DFT results

BaSnNb2O8 (C2/m) | r2SCAN meta-GGA | elastic shear modulus 24.9 GPa | modulus of elasticity in tension 62.5 GPa | Poisson's ratio 0.25 | mass density 4.56 g/cc | bulk modulus B 30.0 GPa | Ranganathan–Ostoja-Starzewski anisotropy index 2.5
triclinic LaFeO2(O2) (P-1, No. 2) | r2SCAN+U | elastic shear modulus 45.0 GPa | modulus of elasticity in tension 119 GPa | Poisson's ratio 0.33 | mass density 5.52 g/cc | bulk modulus B 111 GPa | Ranganathan–Ostoja-Starzewski anisotropy index 1.1
rhombohedral Mg4Pd3 (R-3, No. 148) | r2SCAN meta-GGA | elastic shear modulus 32.7 GPa | modulus of elasticity in tension 87.4 GPa | Poisson's ratio 0.34 | mass density 6.04 g/cc | bulk modulus B 90.4 GPa | Ranganathan–Ostoja-Starzewski anisotropy index 2.9
LaYMgAl (F-43m) | r2SCAN meta-GGA | elastic shear modulus 33.8 GPa | modulus of elasticity in tension 82.4 GPa | Poisson's ratio 0.22 | mass density 4.28 g/cc | bulk modulus B 49.1 GPa | Ranganathan–Ostoja-Starzewski anisotropy index 1.8
orthorhombic Ti2NiB2 (Cmmm, No. 65) | r2SCAN meta-GGA | elastic shear modulus 151 GPa | modulus of elasticity in tension 366 GPa | Poisson's ratio 0.21 | mass density 5.59 g/cc | bulk modulus B 213 GPa | Ranganathan–Ostoja-Starzewski anisotropy index 0.32
monoclinic Sc6SbAs2P3 (C2/m, No. 12) | r2SCAN meta-GGA | elastic shear modulus 59.1 GPa | modulus of elasticity in tension 146 GPa | Poisson's ratio 0.24 | mass density 4.30 g/cc | bulk modulus B 92.3 GPa | Ranganathan–Ostoja-Starzewski anisotropy index 0.44
CsCl-type barium monotelluride | r2SCAN+rVV10 | elastic shear modulus 18.7 GPa | modulus of elasticity in tension 48.0 GPa | Poisson's ratio 0.28 | mass density 5.89 g/cc | bulk modulus B 36.5 GPa | Ranganathan–Ostoja-Starzewski anisotropy index 2.2 [observed: bulk modulus = 27.5 GPa (8-coordinate, high-pressure phase); BaTe (phase not stated): density = 5.13 g/cm³ (cubic)]
skutterudite LaOs4P12 | r2SCAN meta-GGA | elastic shear modulus 121 GPa | modulus of elasticity in tension 298 GPa | Poisson's ratio 0.23 | mass density 7.91 g/cc | bulk modulus B 186 GPa | Ranganathan–Ostoja-Starzewski anisotropy index 0.00 [observed: bulk modulus = 190 GPa (powder, high-pressure synchrotron XRD)]
Y2Nb2GeSi (P4mm) | r2SCAN meta-GGA | elastic shear modulus 55.5 GPa | modulus of elasticity in tension 142 GPa | Poisson's ratio 0.28 | mass density 6.11 g/cc | bulk modulus B 106 GPa | Ranganathan–Ostoja-Starzewski anisotropy index 2.5
orthorhombic La2Pt5Cu5 (Pmmm, No. 47) | r2SCAN meta-GGA | elastic shear modulus 65.6 GPa | modulus of elasticity in tension 173 GPa | Poisson's ratio 0.32 | mass density 12.8 g/cc | bulk modulus B 158 GPa | Ranganathan–Ostoja-Starzewski anisotropy index 0.10
tetragonal Mg2ZnAl9 (P4/mmm, No. 123) | r2SCAN meta-GGA | elastic shear modulus 36.9 GPa | modulus of elasticity in tension 95.7 GPa | Poisson's ratio 0.30 | mass density 2.95 g/cc | bulk modulus B 79.0 GPa | Ranganathan–Ostoja-Starzewski anisotropy index 0.17
tetragonal Sc4Rh5Al (P4/mmm, No. 123) | r2SCAN meta-GGA | elastic shear modulus 70.6 GPa | modulus of elasticity in tension 185 GPa | Poisson's ratio 0.31 | mass density 7.55 g/cc | bulk modulus B 161 GPa | Ranganathan–Ostoja-Starzewski anisotropy index 0.06